First-principles data

rutile germanium oxide (P42/mnm), pressure: 10 GPa; HSE06; calculated E_gap 4.10 eV; vs observed: GeO2 (rutile, P42/mnm) at ambient pressure: band gap = 4.68 eV (10 K, optical absorption)
ZrPdSn (F-43m); MS2; incompressibility 132 GPa
KAg2AsO4 (I-42m), +3% uniaxial strain along [110]; PBE; calculated E_gap 0.16 eV
Y3BiO4Se2 (Amm2), -1% biaxial strain in the (010) plane; r²SCAN+rVV10; direction-averaged hole mass m_h (harmonic mean) 0.649 m₀; strain-induced change in total energy 2.420 meV/atom; direction-averaged in-plane stress σ_ip (positive for tension) -1.920 GPa
Ag4FCl3 (P4/mmm); PBEsol; C44 -2.68 GPa
Zr2Al3C4 (P63/mmc); LDA (remark: doubtful: it includes the strain energy of another functional's geometry); enthalpy of formation -0.54 eV atom⁻¹
YInO3 (yttrium indate) (R32); B3LYP; calculated E_g (direct) 4.561 eV
cubic lanthanum dihydride, input structure in space group I4/mmm; PBE+D4; enthalpy of formation -0.74 eV atom⁻¹; vs observed: formation enthalpy = -49.6 kcal/mol (dissociation pressure)
CaNiAl9 (P63/mmc); PBE; magnetization M 0.00 μ_B/atom
Ge5SnN8 (Pm), -1% biaxial strain in the (100) plane; PBEsol (remark: doubtful); direction-averaged hole mass m_h (harmonic mean) 3.479 m₀
tetragonal tin monophosphide, -3% (001) biaxial strain, out-of-plane dimension fixed; PBE; lowest Γ-point phonon frequency excluding acoustic modes (imaginary reported as negative) 237.7 cm⁻¹
Ti2MoRu (P2/m), on the lattice of Ti2MoFe; PBE; average DOS within approximately ±0.2 eV of the Fermi level 1.040 states/eV per atom; ⟨v_F⟩ 3.715 10⁵ m/s
TiSiC2 (P3m1); PET-OMAD-S (machine-learned potential); modulus of rigidity (Hill average) 79.88 GPa; E_VRH 208.9 GPa; C11 324.1 GPa; C12 108.0 GPa; C13 111.9 GPa; C33 317.6 GPa
CdHgSSe (R3m); HSE06; calculated E_g (direct) 0.770 eV
Lu (P63/mmc), +2% biaxial strain in the (0001) plane; PET-OMAD-S (machine-learned potential); strain-induced change in total energy 7.115 meV/atom; direction-averaged in-plane stress σ_ip (positive for tension) 2.043 GPa
K2PtC2 (P-3m1); PW91 (remark: doubtful); direction-averaged hole mass m_h (harmonic mean) 0.499 m₀
InGa3Al2P6 (Cm); PBE; CBM effective mass 0.13 m₀
Fe3CoPd4Ni4 (Pmm2), +1.6% (001) biaxial strain, out-of-plane dimension fixed; PBEsol; mean NN distance 2.573 angstrom; d_min(Co–first shell) 2.565 angstrom; longest Co bond length in the first coordination shell 2.606 angstrom
In3GaNAs3 (Pm); PBE; enthalpy of formation -0.09 eV atom⁻¹
WC-type molybdenum monophosphide, (0001) plane strained biaxially by -1.2%; PBE; average DOS within approximately ±0.2 eV of the Fermi level 0.380 states/eV per atom; ⟨v_F⟩ 6.319 10⁵ m/s; strain-induced change in total energy 5.245 meV/atom; direction-averaged in-plane stress σ_ip (positive for tension) -4.641 GPa
NaAgSe (P4/nmm), -1.5% biaxial strain in the (001) plane; PBE+D3(BJ); strain-induced change in total energy 2.279 meV/atom; direction-averaged in-plane stress σ_ip (positive for tension) -1.176 GPa
A-type Y2O3 (P-3m1), +0.5% biaxial strain in the (0001) plane; PBEsol; calculated E_g (direct) 4.288 eV; vs observed: unstrained Y2O3 (Ia-3): band gap = 5.6 eV (approximate)
TiMoAl4 (F222); LDA; magnetization M 0.07 μ_B/atom
KGeBiBr2 (P-6m2), pressure: 1.5 GPa; PBE; calculated E_gap 0.00 eV